Calculated properties

When ordered AlAs$_{0.5}$P$_{0.5}$ (No. 115) is calculated with PBE0 (remark: doubtful: it includes the strain energy of another functional's geometry), the energy of mixing from AlAs and AlP in the F-43m structure is 8.918 meV/atom.
When the (110) surface of Ru2PtNi (P4mm) (7.6 Å film) is calculated with r²SCAN, the density of states within about 0.2 eV of the Fermi level is 1.280 states/eV per atom.
We ran HSE06@PBE on a (100) slab of ordered Ge$_{0.25}$Si$_{0.75}$ (No. 12) (6.3 Å film with H-terminated surfaces) and found that its ionization energy is 5.18 eV.
When a neutral missing tellurium atom (site 1 of 4) in ordered W$_{0.25}$Mo$_{0.75}$Te$_{2}$ (No. 44) (periodic cell with 24 atoms) is calculated with HSE06@PBE, the calculated widest gap near the Fermi level is 0.611 eV and the calculated gap between filled and empty levels is 0.611 eV.
When aluminum incorporated on the zinc sublattice (site 1 of 3) in ordered Cd$_{0.25}$Zn$_{0.75}$O (No. 6) (1 out of 12) is calculated with GGA-PBEsol, the lattice constant a is 5.398 Å, the lattice constant b is 3.278 Å, the lattice constant c is 5.758 Å, the mean distance from the doped site to its 4 nearest neighbours is 1.806 Å and the change in volume per atom is -0.317 %.
We ran GGA-PBEsol on the (110) surface of rutile TiO2 (P42/mnm) (9.6 Å film) and found that its electron affinity is 5.97 eV. Measurements on TiO2 (rutile, P42/mnm) find an electron affinity of 4 eV (single crystal, vacuum-reduced n-type, derived using Au work function 4.9 eV, Au Schottky barrier height).
We ran GGA-PBEsol on a (001) film of CoFe (about 8 Å thick ({110} on the underlying cubic axes)) and found that its work function is 5.01 eV.
We ran r²SCAN on a neutral O vacancy (site 6 of 8) in CaCdBi4O12 (Pm) (36-atom cell, from the pure elements) (remark: doubtful: it includes the strain energy of another functional's geometry) and found that its formation energy is 1.18 eV.
When InSbTe$_{3}$ (No. 160) is calculated with PET-OMAD-S (machine-learned potential) (remark: doubtful: it includes the strain energy of another functional's geometry), the formation energy is -0.19 eV/atom.
When a neutral missing palladium atom in LiPd intermetallic (No. 187) (periodic cell with 36 atoms) is calculated with GGA-PBEsol, the density of states within about 0.4 eV of the Fermi level is 0.326 states/eV per atom.
When WAs2 (C2/m) is calculated with GGA-PBE, the lattice constant a is 9.167 Å, the lattice constant b is 3.350 Å and the lattice constant c is 7.743 Å. In the lab, it shows a = 9.079, b = 3.318, c = 7.692 Å (on the paper's own axes).
When the (010) surface of Sb4Se3Te3 (C2/m) (4.2 Å film) is calculated with revPBE, the electron affinity is 3.48 eV.